At the DFT (r2SCAN) level, the silver copper indium sulfide AgCuIn2S4 in I-42m shows an E_form of -0.61 eV atom⁻¹.

At the PET-OMat-S+D3(BJ) (machine-learned potential) level, Al2S4Te in C2/m shows a bulk modulus B of 25 GPa.

At the hybrid DFT (HSE06) level, CdLi2STe in P3m1 (+4.5% equibiaxial strain in (0001)) shows a theoretical smallest valence-to-conduction band gap at the same k-point of 2.423 eV, a ΔE vs. the undeformed cell of 18.02 meV/atom and an average of the two in-plane principal stresses (tension taken as positive) of 2.779 GPa.

At the DFT (r2SCAN) level, ordered YSc0.5Ga0.5N2 in Pmmm shows a V/N of 12.9 Å3/atom.

According to DFT-PBEsol, the scandium zirconium nitride Sc4ZrN in C2/c has an electronic DOS in a window of about ±0.4 eV centered on the Fermi energy of 1.143 states/eV per atom.

According to DFT-PBEsol, RhRu7 intermetallic in Fm-3m has an E_form of 0.09 eV atom⁻¹.

At the MACE-MPA-0 (machine-learned potential) level, the sodium indium iron oxide Na2InFeO4 in P2/m shows a polycrystalline shear modulus in the Voigt-Reuss-Hill approximation of 56.24 GPa, a Young's modulus E in the Hill approximation of 141.9 GPa, a maximum zone-centre phonon frequency ω_max of the modelled cell of 505.8 cm-1, a ν_VRH of 0.262, a polycrystalline P-wave velocity of 6.016 km/s and a S-wave velocity of the polycrystalline material of 3.418 km/s.

At the rev-vdW-DF2 level, Nb2Pt3S4Se6 in P3m1 (on the lattice of V2Pt3S4Se6) shows a theoretical bandgap of 0.00 eV.

According to DFT (r2SCAN), Al5As2NSb2 in R3m has a D_calc of 3.962 g/cm3, an average distance from each atom to its closest neighbor of 2.343 Å, an a of 3.994 Å, a cell length c of 49.35 Å and an average distance from the Al site to the atoms in its nearest-neighbour shell of 2.449 Å.

At the SevenNet-l3i5 (machine-learned potential) level, Co7Ni2Cu intermetallic in P3m1 (remark: without LO-TO splitting) shows a maximum zone-center phonon frequency (no LO-TO splitting) of 352 cm-1.

At the rev-vdW-DF2 level, the lead cadmium selenide PbCdSe2 in Pmmn shows a lowest zone-centre optic mode frequency (negative when imaginary) of 11.44 cm-1.

According to PET-OMat-S (machine-learned potential), CaINSr in P-6m2 (remark: without LO-TO splitting) has a maximum zone-center phonon frequency (no LO-TO splitting) of 420 cm-1.

Measurements on ZnS (P63mc) find a = 3.82, c = 18.71 Å (6H) and a density of 4.099 g/cm³ (6H). According to DFT-PBEsol, 6H-zinc sulfide has an a of 3.787 Å, a cell length c of 18.59 Å, a D_calc of 4.205 g/cm3 and an average distance from each atom to its closest neighbor of 2.320 Å.

According to DFT-PBEsol, the cobalt gallium germanide Co6Ga5Ge in Cmmm (spin-polarized, FM) has a total magnetic moment per atom of 0.17 μB per atom.

According to DFT-PBEsol, HIMnO in Pmc2_1 has a m_e* of 0.34 m_e.

In the lab, LaIrSi (P213) at ambient pressure shows a volume of 21.47 Å³/atom (diffraction). At the DFT-PBEsol level, the lanthanum iridium silicide LaIrSi in P2_13 (at 0.5 GPa) shows a V/N of 21.4 Å3/atom.

According to DFT (r2SCAN), AgCuZnSiS4 in I-4 has a m_e* of 0.23 m_e.

At the SevenNet-l3i5 (machine-learned potential) level, Pt4AuZn3 in I4/mmm shows a lowest zone-centre optic mode frequency (negative when imaginary) of 60.54 cm-1.

According to PBEsol+DMFT, ordered VMn2Ge0.5Si0.5 in P4/mmm (P4/mmm-ordered, unlike-pair fraction 67%) has a largest paramagnetic-state d-shell local moment at long times of 0.516 Bohr magnetons, a max. d-shell μ_inst of 1.953 Bohr magnetons and a quasiparticle mass renormalisation of 1.619.

At the HSE06+D3(BJ) level, WTa2S4Se2 in P-6m2 (remark: doubtful: it includes the strain energy of another functional's geometry) shows an E_form of -1.02 eV atom⁻¹.

According to SevenNet-0 (machine-learned potential), In6AlSb7 in R3m (-0.75% uniaxial strain along [1-100]) has a V/N of 35.5 Å3/atom.

In the lab, unstrained Fe0.5Ni0.5 (alloy, Fm-3m) shows a saturation moment per atom of 1.69 μB (experimental value quoted from Swartzendruber et al.). According to DFT-PBEsol, tetrataenite (FeNi) (uniaxial strain ∥ [100]: +3%) (remark: not the ground state) has a total magnetic moment per atom of 0.00 μB per atom.

According to DFT-PBEsol, ordered Sr0.5Ca0.5LaAgTe3 in Pm has an E_form of -1.24 eV atom⁻¹.

At the PBEsol+DMFT level, molybdenum triselenide in Cmcm shows a largest paramagnetic-state d-shell local moment at long times of 0.184 Bohr magnetons, a max. d-shell μ_inst of 1.809 Bohr magnetons and a quasiparticle mass renormalisation of 1.102.

According to HISS, La2Rh4CuBi3 intermetallic in P-4m2 has an electronic DOS in a window of about ±0.2 eV centered on the Fermi energy of 0.310 states/eV per atom.

At the DFT-PBEsol level, Fe2Pd8Ni intermetallic in C2/m shows an electronic DOS in a window of about ±0.4 eV centered on the Fermi energy of 1.046 states/eV per atom, a spin polarisation of the electronic states near the Fermi level of -41.29 % and a maximum atom-resolved spin moment of 3.158 Bohr magnetons.

At the DFT (r2SCAN) level, Br2HK in R-3m shows a bulk modulus B of 10 GPa.

According to revTPSS, O8Rb2Se2Sn in R-3m has an E_form of -1.15 eV atom⁻¹.

According to hybrid DFT (HSE06), the beryllium zinc selenide BeZnSe2 in Cm (uniaxial [010] strain of +1.6%, laterally clamped) has a theoretical smallest valence-to-conduction band gap at the same k-point of 3.447 eV, a ΔE vs. the undeformed cell of 1.872 meV/atom and a σ (uniaxial, tension positive) of 1.972 GPa.

According to hybrid DFT (HSE06), the calcium cadmium oxide Ca2CdO3 in Immm has an a of 3.386 Å, a lattice constant b of 4.781 Å, a cell length c of 10.08 Å, a D_calc of 4.899 g/cm3 and an average distance from each atom to its closest neighbor of 2.381 Å.

At the DFT-PBEsol level, CGeSi5Sn in P222 (uniaxial strain ∥ [001]: -3%) shows an electronic DOS in a window of about ±0.2 eV centered on the Fermi energy of 0.169 states/eV per atom, a ΔE vs. the undeformed cell of 5.174 meV/atom and a σ (uniaxial, tension positive) of -2.749 GPa.

According to DFT (LDA), the sodium lithium silver carbide Na2LiAg3C6 in R32 has a m_h* (harmonic average over directions) of 1.480 m_e.